Calculated properties

crystal & symmetry & system & theory & result & lab value \\
\hline
CaSnSiS$_{4}$ & Pnma, orthorhombic & - & r²SCAN & average volume per atom 26 Å^3/atom & - \\
UTc2Sn & Fm-3m & - & r²SCAN & average volume per atom 18 Å^3/atom & - \\
Sr$_{6}$PdPt & P312, trigonal & wavelength: 633, thickness: 10 & GGA-PBE & CIELAB chroma 15; solar absorptance of a flat surface 40 %; visible light transmission (VLT) at 10 nm film thickness 56 %; width of the energy window where the principal components of Re ε differ in sign 0.00 eV; ΔR between polarizations at 633 nm 2 points & - \\
Ti$_{2}$CBr$_{2}$ & P-3m1, trigonal & - & linear response in PBEsol & electron-phonon coupling constant λ 0.12 & - \\
LaSb2O4I & P4/mmm & - & r²SCAN+rVV10 & enthalpy of formation -2.0 eV atom⁻¹ & - \\
NSF$_{3}$ & P6$_{3}$mc, hexagonal & - & r²SCAN+D4 & net magnetization 0.0 μB per atom & - \\
LiMgAs & Pnma, orthorhombic & - & HSE06+D3 & calculated E$_{gap}$ 0.8 eV & - \\
CaNi2Al3 & P6/mmm & - & r²SCAN+rVV10 & net magnetization 0.0 μB per atom & - \\
LiZnGa & Cmcm, orthorhombic & - & r²SCAN & theoretical density 5.28 g/cm^3; E$_{coh}$ 2.13 eV atom⁻¹; DOS at E$_{F}$ 0.25 per eV per atom & - \\
scandium bismuthide & P6$_{3}$/mmc, hexagonal & - & GGA-PBEsol & average volume per atom 26 Å^3/atom & - \\
Re$_{3}$N & P-6m2, hexagonal & - & r²SCAN & calculated E$_{gap}$ 0.0 eV & - \\
Li$_{4}$MoO$_{5}$ & I4, tetragonal & - & HSE & calculated E$_{gap}$ 4.3 eV & - \\
lead(IV) chloride & C2/c, monoclinic & - & r²SCAN+rVV10 & net magnetization 0.0 μB per atom & - \\
Li$_{2}$Au$_{3}$Sn & P-3m1, trigonal & - & r²SCAN & ρ$_{ph}$(300 K) along the best-conducting direction (r2SCAN) 16.91 uOhm cm; resistivity ratio of the least conductive to the most conductive direction at the r2SCAN level 1.05; electrical resistivity due to phonon scattering at 77 K, calculated with Ziman's formula and the r2SCAN functional 3.97 uOhm cm; phonon-limited (1/ρ)(dρ/dT) at T = 300 K from r2SCAN 0.343 % per K; electron transport lifetime τ$_{tr}$ at 300 K (Drude model, r2SCAN) 6.0 fs; intraband plasma energy at the r2SCAN level 6.82 eV & - \\
Al4CO3S & Cmc21 & - & PBEsol, at 300 K with vibrations & PBEsol volume at 300 K including vibrational effects 13.63 Å^3/atom & - \\
RbNa$_{3}$Mg$_{4}$F$_{12}$ & Pmc2$_{1}$, orthorhombic & - & r²SCAN & enthalpy of formation -3.5 eV atom⁻¹ & - \\
InSi$_{2}$SCl & P3m1, trigonal & - & vdW-DF3-opt2 & theoretical density 3.22 g/cm^3; E$_{hull}$ (compound itself excluded from the hull) 82 meV atom⁻¹ & - \\
sphalerite (zinc sulphide) & - & - & r²SCAN & average volume per atom 20 Å^3/atom & volume 20.51 Å³/atom (diffraction) \\
CaSn$_{2}$F$_{6}$ & Cmc2$_{1}$, orthorhombic & - & r²SCAN+rVV10, at 0 K, by one route & P$_{s}$ 19.1 μC cm⁻² & - \\
TlScTe$_{2}$ & R-3m, rhombohedral & - & r²SCAN+rVV10 & theoretical density 6.73 g/cm^3; E$_{hull}$ (compound itself excluded from the hull) -57 meV atom⁻¹; E$_{coh}$ 3.97 eV atom⁻¹ & - \\
CsKLa$_{2}$O$_{4}$ & Pm, monoclinic & - & GGA-PBEsol & enthalpy of formation -2.6 eV atom⁻¹ & - \\
LuSeCl & Pmmn, orthorhombic & - & r²SCAN+rVV10, averaged at 300 K & mean hole effective mass m$_{h}$* 0.64 m_0 & - \\
Na$_{4}$Sn$_{3}$F$_{10}$ & C2/c, monoclinic & - & r²SCAN & enthalpy of formation -2.7 eV atom⁻¹ & - \\
As$_{3}$Se$_{4}$I & R3m, rhombohedral & gap: HSE06, wavelength: 589, thickness: 100 & PBE+D3 with independent particles and HSE06's gap, where absorption reaches 1 per μm & photon energy at α = 1 × 10⁴ cm⁻¹ 0.85 eV & - \\